First-principles data

PET-OMat-S (machine-learned potential) predicts that Mg4Ir10CoNiB4 (P4/m) has a cell volume per atom of 12.9 A^3/atom.
DFT-PBEsol predicts that the (110) surface of WGeSi (I4mm) (11.5 Å film) has a workfunction of 4.41 eV.
DFT-HSE06 gives a two-dimensional crystal of orthorhombic chromium sulfur bromide (Pmmn) (1 layer) a computed E_gap of 1.92 eV. Experimentally, CrSBr (Pmmn) has an optical gap of 1.32 eV (film, 15 layers, 4 K, micro-photoluminescence).
DFT-PBEsol gives orthorhombic ScHfZr₂N (Cmc2₁) a heat of formation of -0.82 eV atom⁻¹.